Computed values

With revTPSS, we obtain for AgLiTa2S6 (space group Cmmm) (at 6 GPa) a density of states within about 0.2 eV of the Fermi level of 0.188 states/eV per atom.
Calculations on orthorhombic Sb2SiO5 (space group Cmc2_1, #36) with SevenNet-l3i5 (machine-learned potential) yield a lowest optical phonon at the zone centre (negative if imaginary) of -32.54 cm⁻¹.
With r²SCAN, we obtain for Sr3HfTi2O9 (space group P4/mmm) a mean electron mass of 0.67 electron masses.
With r²SCAN, we obtain for a two-dimensional crystal of NbOI2 (niobium oxide diiodide) (remark: doubtful) a mean electron mass of 0.41 electron masses.
Calculations on tetragonal ordered Cd0.5Zn0.5Te (space group P-4m2, #115) (+1.6% strain applied along the [001] axis) with GGA-PBE yield a calculated smallest direct gap of 0.679 eV.
With PBE+SOC, we obtain for InSb (indium antimonide) a volume of 37 Å³ per atom. In the lab, it shows a volume of 34.12 Å³/atom (diffraction).
Calculations on Cu2In2Se3S (space group C2) with SevenNet-l3i5+D3(BJ) (machine-learned potential) yield a lowest optical phonon at the zone centre (negative if imaginary) of 47.92 cm⁻¹.
With GGA-PBE, we obtain for monoclinic Hf2N2O (space group Cm, #8) a hole mass (harmonic mean over directions) of 1.278 m_e.
Calculations on trigonal SnMoSe4 (space group P-3m1, #164) with GGA-PBE (remark: doubtful: it includes the strain energy of another functional's geometry) yield an energy of formation of -0.2 eV per atom.
With MACE-MPA-0 (machine-learned potential), we obtain for Zn2SO (space group Cm) (+1.5% shear strain between [001] and [100]) an energy relative to the unstrained cell of 0.325 meV/atom and a shear stress of 0.433 GPa.
Calculations on a two-dimensional crystal of BiSbSe3 with RPBE yield an electron affinity of 5.0 eV.
With MACE-MPA-0 (machine-learned potential), we obtain for tetragonal BaCdPF (space group P4/nmm, #129) (+4.5% (001) biaxial strain) a volume of 24 Å³ per atom.